We ran Stillinger-Weber (force field) on wurtzite CdTe and found that its incompressibility is 43 GPa. Experiment gives CdTe (F-43m) a bulk modulus of 42.1 GPa.

We ran DFT (PBE) on TiSi in Cmmm (ε_biax = -1% in the (001) plane) and found that its volume per atom is 14.4 Å3/atom.

When γ-CuBr (uniaxially strained by -0.8% along [110]) is calculated with DFT (PBEsol) (remark: without LO-TO splitting), the top zone-centre optical mode is 147 cm^-1. Experimentally, unstrained CuBr (F-43m) has a highest zone-centre phonon of 135 cm⁻¹ (77 K, inelastic neutron scattering).

We ran r²SCAN0+D4 on Li2N2S3O3 in C2 (+2% uniaxial strain along [100]) and found that its calculated band gap is 2.22 eV.

When Pd3Nb2S8 in Pbam (ε_biax = -2.25% in the (001) plane) is calculated with PET-OMat-S (machine-learned potential), the volume per atom is 20.7 Å3/atom.

When CoNiCu in P3m1 (ε = -2.4% along [11-20], all other strain components zero) is calculated with MACE-MPA-0 (machine-learned potential), the elastic strain energy is 6.654 meV atom⁻¹ and the uniaxial stress (tension positive) is -8.276 GPa.

We ran DFT (PBEsol) on Pb3S2Se in P-3m1 and found that its GH is 31.99 GPa, its Young's modulus (Voigt–Reuss–Hill average) is 81.01 GPa, its elastic modulus C11 is 98.40 GPa, its elastic modulus C12 is 29.60 GPa and its elastic modulus C13 is 45.08 GPa.

When ZrS in P4/nmm (ε_biax = +2% in the (100) plane) is calculated with DFT (PBEsol), the electronic density of states near the Fermi level (within about 0.2 eV) is 0.610 states/eV per atom, the mean Fermi velocity ⟨vF⟩ is 5.135 10⁵ m/s, the elastic strain energy is 6.306 meV atom⁻¹ and the direction-averaged in-plane stress σip (positive for tension) is 2.584 GPa.

We ran hybrid DFT (HSE06) on Sb2S3 in R-3m (ε_biax = -2.4% in the (0001) plane) and found that its calculated min. direct gap is 0.612 eV. Experimentally, unstrained Sb2S3 (Pnma) has a smallest direct gap of 1.72 eV (single crystal, optical absorption).

When InFeO3 in R32 (uniaxially strained by -1.5% along [0001]) is calculated with SevenNet-0 (machine-learned potential), the elastic strain energy is 1.213 meV atom⁻¹ and the uniaxial stress (tension positive) is -2.150 GPa.

We ran DFT (PBEsol) on ordered ScIn0.5Ga0.5O3 in R-3 (R-3-ordered, unlike-pair fraction 100%) and found that its formation enthalpy is -2.68 eV atom⁻¹.

When α-alane (AlH3) (uniaxially strained by -2% along [0001]) is calculated with GW (G0W0 from PBE), the calculated band gap is 4.41 eV. In experiments on unstrained AlH3 (R-3c), the optical gap is 3.72 eV (powder, UV-vis diffuse reflectance absorption edge).

When Co2NBr in P-4m2 is calculated with DFT (PBEsol), the elastic modulus C33 is 200.0 GPa, the elastic modulus C44 is 8.50 GPa, the Poisson's ratio (Voigt–Reuss–Hill average) is 0.401, the longitudinal sound velocity vl (polycrystalline) is 4.434 km/s, the vt (polycrystal) is 1.805 km/s and the ΘD (elastic) is 254.7 K.

We ran SevenNet-l3i5 (machine-learned potential) on Ta2NbC3 in C2/m and found that its lowest zone-center optical phonon frequency (negative if imaginary) is 62.86 cm^-1.

When ordered MgS0.6Se0.4 in R3m is calculated with MACE-MPA-0 (machine-learned potential), the lowest zone-center optical phonon frequency (negative if imaginary) is 40.93 cm^-1.

We ran DFT (PBEsol) on TiMoSi2 in Pmn21 (+4.5% shear, axes [001] and [100]) and found that its calculated band gap is 0.00 eV.